First-principles data

When Sn2HfN4 (Pm, no. 6) is calculated with DFT-r2SCAN, the calculated band-gap energy is 0.98 eV.
When ReMo3S8 (Pmm2, no. 25) (ε = +1% along [001], all other strain components zero) is calculated with GFN1-xTB (tight binding) (remark: doubtful: it relaxed to a cell whose proportions differ from the given one's by over 8%), the density of states within about 0.4 eV of the Fermi energy is 0.233 states/eV per atom, the strain-induced change in total energy is 0.637 meV/atom and the uniaxial stress (+ tensile, − compressive) is 1.242 GPa.
We ran DFT-PBEsol on CuInO2 (P-6m2) (on the lattice of CuScO2) and found that its ⟨d_NN⟩ is 2.092 Å and its mean distance between the indium site and the 5 closest atoms is 2.102 Å.
We ran DFT-PBEsol on SnZrCaPbO6 (F-43m, no. 216) (remark: doubtful) and found that its mean distance between the zirconium site and the 6 closest atoms is 2.051 Å.
We ran rigid-ion Morse (force field) on TiSi2O6 (C222, no. 21) ([001], [100] shear strain component = +3%) and found that its strain-induced change in total energy is 0.681 meV/atom and its shearing stress (τ) is 0.527 GPa.
When AlInYN3 (P4mm, no. 99) is calculated with DFT-PBEsol, the mass density is 6.253 g/cm3, the ⟨d_NN⟩ is 2.139 Å, the lattice constant a is 3.296 Å, the cell length c is 13.34 Å and the mean distance between the yttrium site and the 6 closest atoms is 2.357 Å.
We ran DFT (LDA) on zinc-blende SiGe (F-43m) and found that its longitudinal sound velocity v_l (polycrystalline) is 6.402 km s⁻¹, its shear sound speed (polycrystalline) is 3.830 km s⁻¹ and its elastic Debye temperature θ_D is 457.8 K.
We ran WC on rock-salt HfC ([001] axis strained uniaxially by +1%) and found that its calculated band-gap energy is 0.00 eV.
When Sn2OF2 (C2/m, no. 12) (biaxially strained by +0.5% in the (001) plane) is calculated with rev-vdW-DF2, the longest O–neighbour distance in the first coordination sphere is 2.126 Å and the out-of-plane strain normal to (001) is -0.373 %.
We ran PET-OMAD-S (machine-learned potential) on YLuO3 (P3m1) (-1% biaxial strain in the (0001) plane) and found that its strain-induced change in total energy is 0.791 meV/atom and its average in-plane stress (tensile positive) is -0.870 GPa.
We ran DFT-PBE on GaLiTe2 (R3m, no. 160) (at the lattice parameters of LiInTe2) (remark: doubtful) and found that its G_H is 6.75 GPa, its Hill-averaged Young's modulus is 17.28 GPa, its second-order elastic constant C11 is 29.01 GPa, its second-order elastic constant C12 is 18.79 GPa, its second-order elastic constant C13 is 4.33 GPa and its second-order elastic constant C33 is 16.45 GPa.
When TaGeSi (I4mm, no. 107) (under biaxial strain of +1.5% in the (001) plane, other dimensions fixed) is calculated with DFT-PBE, the density of states within about 0.2 eV of the Fermi energy is 0.298 states/eV per atom, the average Fermi velocity is 7.508 10⁵ m/s, the strain-induced change in total energy is 7.944 meV/atom and the average in-plane stress (tensile positive) is 5.339 GPa.
We ran DFT-PBE on ordered Zr0.5Ti0.5CrFe (Amm2, no. 38) (biaxially strained by -3% in the (010) plane) and found that its density of states within about 0.4 eV of the Fermi energy is 1.095 states/eV per atom, its spin polarization P close to the Fermi level is -0.70 %, its largest local spin magnetic moment μ_spin is 0.857 μB, its strain-induced change in total energy is 20.85 meV/atom and its average in-plane stress (tensile positive) is -8.279 GPa.
We ran MACE-MPA-0 (machine-learned potential) on coesite (SiO2) (biaxially strained by -1.5% in the (001) plane) and found that its volume is 11.6 Å³/atom. Experimentally, unstrained SiO2 (C2/c) has a volume of 11.38 Å³/atom (diffraction).
We ran DFT (LDA) on NiCo2Fe (Cmmm, no. 65) (biaxially strained by -0.5% in the (001) plane) and found that its net spin moment is 1.66 μB per atom.
We ran rSCAN on Al5Ni (C2/m, no. 12) (biaxially strained by +1.5% in the (001) plane) and found that its density of states within about 0.2 eV of the Fermi energy is 0.362 states/eV per atom.